DFT results

## Ru2RhNiAl4 (space group P4mm)
PBEsol results
remark: without LO-TO splitting
highest zone-center phonon frequency: 392 cm⁻¹

## Sr₂TeSe₂ (space group I4/mmm, no. 139), at 1 GPa
LAK results
volume: 31 Å³ per atom

## BaCuZn₃ (space group Pm3̄m, no. 221)
r2SCAN results
bulk modulus: 51 GPa

## GaS (space group R-3m)
rev-vdW-DF2 results
hole mass (harmonic mean over directions): 0.374 m_e

## Li₂CuCl₃ (space group I4/mmm, no. 139)
LDA results
remark: doubtful: it includes the strain energy of another functional's geometry
formation energy: -1.5 eV per atom

## Sc6ZnS2 (space group P-62m), P-62m order with 67% unlike pairs
PBEsol results
density of states within about 0.4 eV of the Fermi level: 1.081 states/eV per atom
energy relative to the P-62m order with 0% unlike pairs: -35.19 meV/atom

## Ca₄SnTe₅ (space group I4/mmm, no. 139), at 3 GPa
r2SCAN results
lattice constant a: 4.421 Å
lattice constant c: 31.35 Å
density: 4.970 g/cm³
mean distance to the nearest neighbour: 3.125 Å
shortest distance from Te to its first shell of neighbours: 3.124 Å
longest distance from Te to its first shell of neighbours: 3.143 Å

## B₂Al₄Sb₃As₃ (space group P3m1, no. 156)
optPBE-vdW results
volume: 23 Å³ per atom

## CaV2O6 (space group C2/m), +1.2% biaxial strain in the (001) plane
r2SCAN results
lattice constant a: 10.24 Å
lattice constant b: 3.686 Å
lattice constant c: 7.079 Å
density: 3.046 g/cm³
mean distance to the nearest neighbour: 1.784 Å
shortest distance from V to its first shell of neighbours: 1.632 Å
measured: CaV2O6 (C2/m): a = 10.049, b = 3.671, c = 7.033 Å (powder XRD, on the paper's own axes)

## YPt₂Ge₂ (space group P4/nmm, no. 129), at 6 GPa
HSE06 results
density of states within about 0.2 eV of the Fermi level: 0.364 states/eV per atom

## Ru₃Ir₂NiAl₂ (space group P4/mmm, no. 123)
vdW-DF2 results
remark: doubtful: it includes the strain energy of another functional's geometry
formation energy: -0.2 eV per atom

## Ti₆Ge₂Pt (space group P6̄2m, no. 189)
r2SCAN results
bulk modulus: 145 GPa

## SrLaZn₂Si₂ (space group C2/c, no. 15)
N12 results
remark: doubtful: it includes the strain energy of another functional's geometry
energy relative to the P-3m1 order: 23.83 meV/atom

## CaCdAs (space group C2/m, no. 12)
HSE06 results
volume: 26 Å³ per atom

## wurtzite HgS (space group P63mc)
HSE06 results
volume: 26 Å³ per atom
measured: HgS (F-43m): volume 25.05 Å³/atom (diffraction)

## Ga4AsSb3 (space group I-42m)
r2SCAN results
formation energy: -0.3 eV per atom

## Co4Au5 (space group I4/mmm), no spin
LDA results
density of states within about 0.4 eV of the Fermi level: 2.096 states/eV per atom

## MoAg (space group Pmma, no. 51)
r2SCAN results
density of states within about 0.2 eV of the Fermi level: 0.781 states/eV per atom
mean Fermi velocity: 4.026 10⁵ m/s

## Ni2In-type MnFeGe, +3% [11̄00] uniaxial strain
r2SCAN results
density of states within about 0.2 eV of the Fermi level: 0.404 states/eV per atom
spin polarisation near the Fermi level: 2.59 %
largest spin moment on one atom: 3.447 μB
energy relative to the unstrained cell: -45.85 meV/atom
uniaxial stress, positive in tension: 2.936 GPa

## ZrICl (space group P1, no. 1), P1 ordering
LDA results
hole mass (harmonic mean over directions): 0.889 m_e

## Ag₂AlGaSSe₃ (space group P1, no. 1)
PET-MAD-S 1.6 (machine-learned potential) results
volume: 24 Å³ per atom

## HfTiVSe₆ (space group Cm, no. 8), -3% [010] uniaxial strain
r²SCAN+D3(BJ) results
volume: 22 Å³ per atom

## Nb₂Fe₃Pt₃ (space group Pmmm, no. 47)
BLYP results
remark: doubtful: it includes the strain energy of another functional's geometry
formation energy: -0.4 eV per atom

## hexagonal nickel monoselenide
PBEsol results
elastic constant C13: 100.5 GPa
elastic constant C33: 201.5 GPa
elastic constant C44: 24.34 GPa
Poisson's ratio (Hill average): 0.394
longitudinal speed of sound in a polycrystal: 4.816 km/s
transverse speed of sound in a polycrystal: 2.011 km/s

## WTaMoRu5 (space group Cm)
HSE06 results
calculated band gap: 0.0 eV

## bromine(V) fluoride (space group Cmc2₁, no. 36)
r²SCAN+D3(BJ) results
mean electron effective mass: 1.94 electron masses

## BT2 (space group Pnma, no. 62), +0.8% [010] uniaxial strain
PBEsol results
energy relative to the unstrained cell: 0.441 meV/atom
uniaxial stress, positive in tension: 1.330 GPa

## C₅H₄N₂O₃S₂ (space group P1̄, no. 2)
r²SCAN+D3(BJ)-ATM results
mean electron effective mass: 2.37 electron masses

## Ta₂WS₂Se₄ (space group P3m1, no. 156)
HSE06+D3(BJ) results
remark: doubtful: it includes the strain energy of another functional's geometry
formation energy: -0.9 eV per atom

## CsCaSbCl₆ (space group P312, no. 149)
revTPSS results
formation energy: -1.7 eV per atom

## Zn3CrO6 (space group R3)
MACE-MPA-0 (machine-learned potential) results
volume: 10 Å³ per atom

## CoNi (space group Pm-3m)
MEAM (force field) results
volume: 11 Å³ per atom